At the PBEsol+U level, WBO3 (R-3c) shows a position of the strongest infrared absorption line of 1234 cm⁻¹, an IIR of the most intense line of 2836 km/mol per formula unit, a ΣI_IR/V (all modes) of 78.85 km/mol per Å³, a fraction of the total IR intensity in the strongest line of 70 % and a maximum phonon frequency ω_max at the Gamma point (no NAC) of 1270 cm⁻¹.
In experiments on V2O5 (Pmmn), the highest zone-centre phonon is 992 cm⁻¹ (Raman spectroscopy). At the r2SCAN level, V2O5 (Cc, No. 9) shows a position of the strongest infrared absorption line of 728 cm⁻¹, an IIR of the most intense line of 2339 km/mol per formula unit, a ΣI_IR/V (all modes) of 159.79 km/mol per Å³ and a maximum phonon frequency ω_max at the Gamma point (no NAC) of 1080 cm⁻¹.